Formula & Symmetry & Case & Method & Result & experiment \\
\hline
monoclinic Mo$_2$WRu$_4$Co & C2/m & at the lattice parameters of Nb$_2$WRu$_4$Co & DFT-PBEsol & theoretical electronic band gap 0.00 eV & - \\
tetragonal InTe & I4/mcm & +2.4% uniaxial strain along [001] & DFT (LDA) & elastic strain energy 2.103 meV per atom; uniaxial stress (tension positive) 1.018 GPa & - \\
FeAl & Pm-3m & +0.8% biaxial strain in the (111) plane & DFT-HSE06 & DOS within ~0.2 eV of E$_F$ 0.343 states/eV per atom; spin polarization near the Fermi level -44.50 %; highest spin magnetic moment among all atomic sites 2.529 μ_B & unstrained FeAl (Pm-3m): ordered moment = 0 μB (for Fe) \\
rhombohedral BaVF$_6$ & R$\bar{3}$m & - & GAM & net magnetic moment μ 0.12 μ_B/atom & - \\